K4FeTe3 (potassium iron telluride) (No. 1)
functional: DFT-r2SCAN
volume: 37.6 Å³/atom

Sr3Cu2ZnSc3F18 (No. 2), NSP calculation
functional: DFT-r2SCAN
volume: 13.2 Å³/atom

Sr3As4O12I2 (No. 148)
functional: r2SCAN+rVV10
volume: 17.2 Å³/atom

LiAgAl2S4 (lithium silver aluminum sulfide) (No. 7)
functional: r2SCANh
volume: 20.6 Å³/atom

InNbF8 (indium niobium fluoride) (No. 4)
functional: r2SCAN+rVV10
volume: 16.3 Å³/atom

AuGe (gold germanide) (No. 194), NSP calculation
functional: DFT-r2SCAN
volume: 19.6 Å³/atom

ZrB6 (R-3m), no spin
functional: DFT-r2SCAN
volume: 8.5 Å³/atom

lithium aluminum hydride (No. 65)
functional: r2SCANh
volume: 8.5 Å³/atom
experimental value: LiAlH4 (P21/c): volume = 11.47 Å³/atom (diffraction)

Ag2Zn2O5 (silver zinc oxide) (No. 1)
functional: DFT-r2SCAN
volume: 13.5 Å³/atom

Ni4AlPSe4 (No. 164)
functional: r2SCAN+rVV10
volume: 17.4 Å³/atom

Ga2TeF4 (No. 14)
functional: r2SCAN+rVV10
volume: 16.0 Å³/atom

Sc7HfO4N4 (No. 166)
functional: DFT-r2SCAN
volume: 11.2 Å³/atom

Ti-V-Cr-Bi compound Ti5VCrBi (No. 123)
functional: DFT-r2SCAN
volume: 17.8 Å³/atom

CuIn3Te5 (Cc)
functional: r2SCAN+rVV10
volume: 33.0 Å³/atom

ordered Fe2AlGe0.5Si0.5 (No. 123)
functional: DFT-r2SCAN
volume: 11.0 Å³/atom

MnCrO3 (manganese chromium oxide) (No. 9)
functional: r2SCAN+U
volume: 10.0 Å³/atom

hafnium disulfide (No. 166)
functional: r2SCAN+rVV10
volume: 22.9 Å³/atom

NaCu2O2 (Pnma)
functional: DFT-r2SCAN
volume: 11.8 Å³/atom

SrMnWO6 (strontium manganese tungsten oxide) (No. 2)
functional: r2SCAN+U
volume: 13.9 Å³/atom

TaCoRu2 (Fm-3m)
functional: DFT-r2SCAN
volume: 14.3 Å³/atom

Ba3YWAs5 (P-1)
functional: DFT-r2SCAN
volume: 31.3 Å³/atom

strontium oxide (No. 221)
functional: r2SCANh
volume: 14.8 Å³/atom
experimental value: SrO (Fm-3m): volume = 17.18 Å³/atom (diffraction)

AuAl2TiS5 (gold aluminum titanium sulfide) (No. 12)
functional: r2SCAN+rVV10
volume: 20.1 Å³/atom

Mn3Co2Ge5 (manganese cobalt germanide) (No. 191)
functional: DFT-r2SCAN
volume: 14.5 Å³/atom

Ba3TeS2 (No. 62)
functional: DFT-r2SCAN
volume: 36.6 Å³/atom

Sr2NbVO6 (strontium niobium vanadium oxide) (No. 141)
functional: DFT-r2SCAN
volume: 12.4 Å³/atom

SrMo2O5 (strontium molybdenum oxide) (No. 10)
functional: DFT-r2SCAN
volume: 11.8 Å³/atom

Sc2I2Br (C2/m)
functional: r2SCAN+D4
volume: 32.6 Å³/atom

Ta-Ni-Ga compound Ta3Ni2Ga (No. 123)
functional: DFT-r2SCAN
volume: 14.8 Å³/atom

BiGeSe4 (No. 143)
functional: r2SCAN+rVV10
volume: 26.5 Å³/atom

MnOF (No. 31)
functional: r2SCAN+U
volume: 11.0 Å³/atom

Co-Zn-In compound CoZn2In (No. 113)
functional: DFT-r2SCAN
volume: 16.9 Å³/atom